1. cubic TaC, +1.5% uniaxial deformation along [111], cell otherwise fixed: LAK calculated energy band gap 0.0 eV
2. CuPt-ordered InP0.5As0.5: PBE (remark: doubtful: it includes the strain energy of another functional's geometry) energy per atom referenced to the P3m1 structure -7.32 meV atom⁻¹
3. Ta2W3 (Fmmm, orthorhombic), +2% [100] uniaxial strain: EAM (force field) strain energy Es 5.258 meV atom⁻¹, stress along the uniaxial loading direction (positive for tension) 5.011 GPa
4. Sc2InGaO6 (P-6m2, hexagonal): PBEsol average electron effective mass 0.39 mₑ
5. Ba2BiTaO6 (R-3, rhombohedral), +3% biaxial (10-10) strain at constant perpendicular cell length: PBE0@PBE calculated energy band gap 4.4 eV [measured: Ba2BiTaO6 (R-3): band gap 3.2 eV (film, 40 nm, optical absorption)]
6. GeSi2C3 (P3m1): SevenNet-l3i5 (machine-learned potential) formation energy from the elements 0.1 eV atom⁻¹
7. CuBi2ScSe5 (P3m1, trigonal): PBE+D3(BJ) (remark: doubtful: the gap is so narrow that the bands may be crossed or inverted) calculated minimum direct energy gap 0.021 eV
8. WTiO4 (Cmmm, orthorhombic): PBEsol distance from O to its farthest first-shell neighbor 2.013 Å
9. ReNa2Cl6 (R-3, rhombohedral): HSE06@PBE (remark: not the ground state) calculated energy band gap 2.7 eV
10. NbPtTe4 (P2/m, monoclinic), pressurized to 1.5 GPa: r2SCAN+D3(BJ) density of states within about 0.2 eV of the Fermi energy 0.612 states/eV per atom
11. ordered In0.5Ga0.5P (Pmn21, orthorhombic): PBEsol0 calculated energy band gap 2.4 eV [measured: In0.5Ga0.5P (phase not stated): band gap 1.83 eV (p-type)]
12. MnV (P-6m2, hexagonal): MACE-MPA-0 (machine-learned potential) (remark: doubtful: it relaxed to a cell whose proportions differ from the given one's by over 8%) cell volume per atom 12 A^3/atom [measured: MnV (Pm-3m): volume 12.19 Å³/atom (diffraction)]